WC predicts that MgCoIrSn [F4̄3m] (lattice parameters set to MgRuIrSn values) has a net spin moment of 0.11 μB per atom.
r2SCAN+SOC gives ordered LaZn₃Si₀.₅Ge₀.₅ [Amm2] a DOS within ~0.2 eV of EF of 0.244 states/eV per atom.
HSE06 gives CsNiIrCl₆ [P312] a net spin moment of 0.22 μB per atom.
r2SCAN gives Fe₄CoPd₂Ni [I4/mmm] an isotropic aggregate VP of 5.224 km/s, a polycrystalline shear wave velocity of 2.496 km/s and a Debye temperature (elastic) of 359.4 K.
PBE+U predicts that Ca2Co2O5 [Cc] has a volume of 12.4 Å³/atom. In experiments on Ca2Co2O5 (Pbcm), the volume is 12.01 Å³/atom (300 K, diffraction).
r2SCAN gives VNi₂Zn₃ [P4/mmm] a DOS within ~0.2 eV of EF of 0.555 states/eV per atom.
r2SCAN gives BaCa₂Ag₂Ga₂ [R3̄m] a DOS within ~0.2 eV of EF of 0.751 states/eV per atom.
r2SCAN gives PdTe [Fm3̄m] (biaxially strained by +0.5% in the (001) plane) a volume of 21.8 Å³/atom. As measured, unstrained PdTe (P63/mmc) has a volume of 21.17 Å³/atom (diffraction).
LDA predicts that Cs₂SiF₆ [Fm3̄m] has an electron effective mass m* of 0.49 m₀.
rev-vdW-DF2 gives NbZnI₄ [C2/m] (lattice parameters set to NbCdI₄ values) a DOS within ~0.2 eV of EF of 0.711 states/eV per atom.
vdW-DF3-opt1 gives ordered TaMo₀.₅W₀.₅Co₄ [P4̄m2] a DOS within ~0.4 eV of EF of 1.584 states/eV per atom.
r2SCAN+rVV10 gives TaIr₅ [C2/m] a volume of 14.6 Å³/atom.
r2SCAN-L predicts that Hf3Sc3Ru4Ir2 [P4/mmm] (remark: doubtful: it includes the strain energy of another functional's geometry) has a formation energy per atom of -0.89 eV atom⁻¹.
LDA predicts that PtNiF₂ [R3̄m] has a net spin moment of 0.50 μB per atom.
r2SCAN predicts that Mg2Hg2ZnTe5 [I-4m2] (-1% biaxial strain in the (001) plane) has an a-axis lattice constant of 4.510 Å, a lattice parameter c of 32.60 Å, a volumetric mass density of 5.775 g/cm3, a mean distance to the closest neighbouring atom of 2.765 Å, a minimum first-shell coordination distance d_min of Te of 2.688 Å and a maximum first-shell bond length around tellurium of 2.837 Å.
PET-OMat-S (machine-learned potential) gives InNi3Sn3 [Cm] a Hill shear modulus of 43.78 GPa, an E_VRH of 114.2 GPa, a Poisson's ratio (Voigt–Reuss–Hill average) of 0.304, an isotropic aggregate VP of 4.285 km/s, a polycrystalline shear wave velocity of 2.275 km/s and a Debye temperature (elastic) of 288.0 K.
r2SCAN+SOC gives Li3VTe4 [P-43m] a theoretical band gap of 1.08 eV.
r2SCAN gives In₅N₂PAs₂ [R3m] an a-axis lattice constant of 3.962 Å, a lattice parameter c of 49.36 Å, a volumetric mass density of 5.813 g/cm3 and a mean distance to the closest neighbouring atom of 2.367 Å.
optB86b-vdW predicts that PuRu₂Si₂ [Fmmm] ((001)-plane biaxial strain: +3.6%, cell clamped out of plane) (remark: not the ground state) has a net spin moment of 0.00 μB per atom.
PBEsol gives FePtPd3Ir3 [Pmm2] (spins up-up-down) a DOS within ~0.4 eV of EF of 1.146 states/eV per atom, a spin polarization P close to the Fermi level of 1.50 %, a largest single-site spin moment (m_max) of 2.854 Bohr magnetons and an energy difference E − E(ferromagnetic start) of -34.64 meV per Fe atom.
PBEsol+DMFT predicts that RbCuMnTe₂ [I4̄m2] has a highest long-lived on-site d-electron moment in the paramagnetic (PM) phase of 4.764 Bohr magnetons and an instantaneous d-shell moment (maximum over sites) of 4.789 Bohr magnetons.
r2SCAN predicts that La2GaTe [R-3m] has a volume of 33.0 Å³/atom.
PBEsol+D3 predicts that Te [P3₁21] (-1.2% uniaxial deformation along [0001]) (remark: doubtful: it relaxed to a cell whose proportions differ from the given one's by over 8%) has a volume of 30.9 Å³/atom. As measured, unstrained Te (P3221) has a volume of 33.77 Å³/atom (diffraction).
r2SCAN+rVV10 predicts that PtTaNbTe₆ [Cm] has a theoretical band gap of 0.00 eV.
r2SCAN+rVV10 gives Sn2TaTe6 [C2/m] a volumetric mass density of 6.963 g/cm3, a mean distance to the closest neighbouring atom of 2.848 Å, an a-axis lattice constant of 14.99 Å, a b lattice parameter of 3.929 Å, a lattice parameter c of 9.796 Å and a β (conventional cell) of 101.8 °.
r2SCAN predicts that LaSO [Cmce] ((010)-plane biaxial strain: -3.6%, cell clamped out of plane) has a total energy per atom referenced to zero strain of 37.65 meV atom⁻¹ and a mean in-plane normal stress in the tension-positive convention of -9.112 GPa.
MVS predicts that ScMnSi [Pnma] has a DOS within ~0.4 eV of EF of 0.652 states/eV per atom and a largest single-site spin moment (m_max) of 3.200 Bohr magnetons.
SevenNet-0 (machine-learned potential) predicts that Au2InBi2 [P21/m] (+1.6% biaxial strain in the (100) plane) (remark: doubtful: it relaxed to a cell whose proportions differ from the given one's by over 8%) has a total energy per atom referenced to zero strain of 1.356 meV atom⁻¹ and a mean in-plane normal stress in the tension-positive convention of 0.485 GPa.
PBEsol predicts that SrCd4Mg [P4/mmm] has a volumetric mass density of 6.511 g/cm3, a mean distance to the closest neighbouring atom of 3.082 Å, an a-axis lattice constant of 3.647 Å, a lattice parameter c of 10.77 Å and a mean distance between the cadmium site and the 13 closest atoms of 3.284 Å.
PBEsol gives La2PbTiO6 [R3] a volume of 15.1 Å³/atom.
r2SCAN gives Ti₄Mn₃Rh [P4/mmm] (-1.5% uniaxial deformation along [110]) a total energy per atom referenced to zero strain of 1.989 meV atom⁻¹ and a uniaxial stress (+ tensile, − compressive) of -2.922 GPa.
PET-MAD-S 1.6 (machine-learned potential) predicts that Cs₂PdF₆ [Fm3̄m] has a Hill shear modulus of 17.24 GPa, an E_VRH of 39.24 GPa, an elastic constant C11 of 41.41 GPa, an elastic constant C12 of 6.38 GPa, an elastic constant C44 of 17.07 GPa and a Poisson's ratio (Voigt–Reuss–Hill average) of 0.138.